[r2SCAN meta-GGA] Sc8CN3 (R-3m): permittivity at 633 nm (ε1) = 1.6, permittivity at 633 nm (ε2) = 7.8
[r2SCAN+U] Rb2CrCl2F4 (I4/mmm): mean Bader charge (Rb) = 0.91 e, mean Bader charge (Cr) = 2.16 e, mean Bader charge (Cl) = -0.63 e, mean Bader charge (F) = -0.68 e
[r2SCAN meta-GGA] AgGa (P-6m2): volume = 17.0 Å³ per atom; vs lab value: AgGa (Pm-3m): volume = 15.94 Å³/atom (diffraction)
[r2SCAN meta-GGA] Pd-Au-Sn compound Pd9AuSn2 (P4/mmm): formation energy = -0.34 eV per atom
[r2SCAN+rVV10] C11H14O3S2 (P21): distance to the next valence band = 0.22 eV
[r2SCAN meta-GGA] Co-Ta-Al compound Co2TaAl (Fm-3m): states at Fermi level with spin-orbit coupling = 0.20 per eV per atom, cohesive energy with spin-orbit coupling = 5.59 eV/atom
[r2SCAN meta-GGA] Ca-Y-Pt compound Ca5YPt6 (Cmmm): volume = 20.9 Å³ per atom
[r2SCAN meta-GGA] Ta-V-Al compound TaVAl2 (P4/mmm): states at Fermi level with spin-orbit coupling = 0.39 per eV per atom, cohesive energy with spin-orbit coupling = 5.12 eV/atom
[HSE06 hybrid DFT] wendwilsonite (Ca2Mg(AsO4)2·2H2O): computed band gap = 6.18 eV
[r2SCAN+rVV10] CdSn5Br12 (cadmium tin bromide) (C2/m): mean Bader charge (Cd) = 1.09 e, mean Bader charge (Sn) = 1.18 e, mean Bader charge (Br) = -0.58 e
[r2SCAN meta-GGA] Fe4Ni2GeSi (P-4m2): electrons per atom (filled shells, Ge 4p) = 3.4, band centre from the Fermi level (filled shells, Ge 4p) = -4.93 eV, electrons per atom (filled shells, Si 3p) = 3.3, band centre from the Fermi level (filled shells, Si 3p) = -4.94 eV
[r2SCAN meta-GGA] Ti3Al (Pmmn): hydrostatic bulk modulus = 105 GPa; vs lab value: Ti3Al (P63/mmc): bulk modulus = 113 GPa
[r2SCAN meta-GGA] Mn-Co-Al compound Mn2CoAl (P4mm): permittivity at 633 nm (ε1) = 6.8, permittivity at 633 nm (ε2) = 18
[r2SCAN meta-GGA] Sr-Ag-In compound SrAg2In2 (Pnma): formation energy = -0.35 eV per atom
[r2SCAN meta-GGA] half-Heusler HfRuSb, 99Ru Mössbauer effect: isomer shift against Ru metal (Ru) = -0.24 mm/s, quadrupole coupling (Ru) = 0.00 mm/s
[r2SCAN meta-GGA] Hf4Co7Ge6 (hafnium cobalt germanide) (Im-3m): electrons per atom (filled shells, Hf 5d) = 3.2, band centre from the Fermi level (filled shells, Hf 5d) = -3.31 eV, electrons per atom (filled shells, Co 3d) = 7.9, band centre from the Fermi level (filled shells, Co 3d) = -2.21 eV, electrons per atom (filled shells, Ge 4s) = 1.3, band centre from the Fermi level (filled shells, Ge 4s) = -9.81 eV
[r2SCAN+U] LiGaUBr6 (P-31c): magnetisation = 0.079 T
[r2SCAN+rVV10] Cs2RbSnSb2 (cesium rubidium tin antimonide) (Ibam): electrons per atom (filled shells, Sn 5p) = 2.3, electrons per atom (filled shells, Sb 5s) = 1.7, band centre from the Fermi level (filled shells, Sb 5s) = -8.92 eV, electrons per atom (filled shells, Sb 5p) = 4.1, band centre from the Fermi level (filled shells, Sb 5p) = -2.00 eV
[r2SCAN meta-GGA] Mn-Pt-Au-Zn compound MnPtAuZn (I-4m2): states at the Fermi level per eV per atom of its element (Mn 3d) = 0.20, states at the Fermi level per eV per atom of its element (Pt 5d) = 0.15, states at the Fermi level per eV per atom of its element (Au 5d) = 0.056, states at the Fermi level per eV per atom of its element (Zn 3d) = 0.004
[HSE06 hybrid DFT] C12H12CrO6 (R3): computed least direct gap = 4.40 eV, computed band gap with spin-orbit coupling = 4.39 eV
[r2SCAN meta-GGA] Au2GeP2 (C2/m): mean Bader charge (Au) = -0.11 e, mean Bader charge (Ge) = 0.45 e, mean Bader charge (P) = -0.12 e
[r2SCAN+rVV10] Cs2TlAg2Br7 (I4/mmm): mean Bader charge (Cs) = 0.85 e, mean Bader charge (Tl) = 0.76 e, mean Bader charge (Ag) = 0.64 e, mean Bader charge (Br) = -0.53 e
[r2SCAN+U] Sr2FeTeO6 (P-1): mean Bader charge (Sr) = 1.64 e, mean Bader charge (Fe) = 1.52 e, mean Bader charge (Te) = 3.40 e, mean Bader charge (O) = -1.37 e
[r2SCAN meta-GGA] Ca2Rh2AsP (Pmc21): electrons per atom (filled shells, P 3p) = 3.8, band centre from the Fermi level (filled shells, P 3p) = -3.97 eV